Computed values

orthorhombic AlInScAg [Pmmm], uniaxial strain ε = -1.5% along [010] by MACE-MPA-0 (machine-learned potential) => atomic volume 19.6 A^3/atom
RbAuF4 [P4/mmm] by DFT-LDA => atomic volume 18.2 A^3/atom; vs expt.: RbAuF4 (I4/mcm): volume = 18.86 Å³/atom (diffraction)
triclinic KHSO₃ [P1̄] by HSE06 hybrid DFT => computed min. direct gap 6.537 eV
triclinic Ni₂Pt₃ [P1̄], FM state by GGA-PBEsol => formation energy -0.05 eV atom⁻¹
Ca3MgC6 [Pm] by rSCAN (remark: doubtful: it includes the strain energy of another functional's geometry) => formation energy -0.21 eV atom⁻¹
Hf2NbMo3 [R-3m], +2% biaxial strain in the (0001) plane by MN12-SX => density of states within about 0.2 eV of the Fermi energy 0.424 states/eV per atom
tetragonal AmNTe [P4/nmm] by rVV10+SOC => density of states within about 0.2 eV of the Fermi energy 1.021 states/eV per atom, maximum local spin moment 5.070 Bohr magnetons, largest single-atom μ_orb (magnitude) 0.975 Bohr magnetons
monoclinic Ca₂N₂Br [C2/c] by GGA-PBEsol => density of states within about 0.2 eV of the Fermi energy 0.395 states/eV per atom